[DFT (PBE)] NbVW2Ge4Si4 [Pmmm]: density of states within about 0.4 eV of the Fermi level = 0.320 states/eV per atom
[DFT (PBEsol)] MnFe2Pt4Ni5 [Pmm2], +3% uniaxial strain along [100]: density of states within about 0.4 eV of the Fermi level = 0.870 states/eV per atom, spin polarisation near the Fermi level = -32.26 %, largest spin moment on one atom = 3.484 μB, energy relative to the unstrained cell = 6.346 meV/atom, uniaxial stress, positive in tension = 5.582 GPa
[Stillinger-Weber (force field)] trigonal Hg4S3Te5Zn4 [P3m1], +3.6% uniaxial strain along [1-100], other dimensions held: energy relative to the unstrained cell = 8.474 meV/atom, uniaxial stress, positive in tension = 2.696 GPa
[DFT-LDA] hcp Co [P63/mmc]: density of states within about 0.2 eV of the Fermi level = 0.890 states/eV per atom, spin polarisation near the Fermi level = -47.35 %, largest spin moment on one atom = 1.563 μB [experiment: ordered moment = 1.71 μB (powder, for Co)]
[DFT (PBEsol)] cubic BiO3Ti [Pm-3m]: volume = 12.0 Å³ per atom
[r2SCAN meta-GGA] BiAl3O6 [R3]: volume = 10.0 Å³ per atom
[MACE-MPA-0 (machine-learned potential)] tetragonal Co2Fe2Ni [I4mm] (remark: without LO-TO splitting): top optical phonon = 242 cm⁻¹
[DFT (PBEsol)] antiperovskite Ca3PbO [Pm-3m], at 1 GPa (remark: doubtful): longitudinal speed of sound in a polycrystal = 4.854 km/s, transverse speed of sound in a polycrystal = 2.970 km/s, elastic Debye temperature = 349.4 K
[DFT (PBE)] tetragonal O5SbTa [I4mm], at 5 GPa (remark: doubtful): hole mass (harmonic mean over directions) = 1.472 m_e
[MACE-MPA-0+D3(BJ) (machine-learned potential)] rhombohedral HLiO [R3m]: energy of formation = -1.68 eV per atom [experiment: HLiO (P4/nmm): formation enthalpy = -487.4 kJ/mol (powder, 298.15 K, solution calorimetry in water)]
[PET-OMat-S (machine-learned potential)] orthorhombic AuCuPd4Sn2 [Amm2]: shear modulus (Hill average) = 22.82 GPa, Young's modulus (Hill average) = 64.75 GPa, Poisson's ratio (Hill average) = 0.419, longitudinal speed of sound in a polycrystal = 3.759 km/s, transverse speed of sound in a polycrystal = 1.406 km/s, elastic Debye temperature = 186.2 K
[PET-MAD-S 1.6 (machine-learned potential)] PtPdSi2 [Pmc21], +1% uniaxial strain along [001]: energy relative to the unstrained cell = 0.642 meV/atom, uniaxial stress, positive in tension = 1.371 GPa
[DFT (PBEsol)] hexagonal GeIr4Si [P-6m2]: lattice constant a = 4.190 Å, lattice constant c = 5.468 Å, density = 17.37 g/cm³, mean distance to the nearest neighbour = 2.509 Å
[SevenNet-l3i5 (machine-learned potential)] cubic AlAuCaLi [F-43m]: lowest optical phonon at the zone centre (negative if imaginary) = 89.54 cm⁻¹
[DFT (PBE)] ScTaO4 [Cmmm] (remark: without LO-TO splitting): top optical phonon = 791 cm⁻¹
[DFT (PBE)] ZrSiO4 [F-43m], on the lattice of TiSiO4: calculated smallest direct gap = 5.070 eV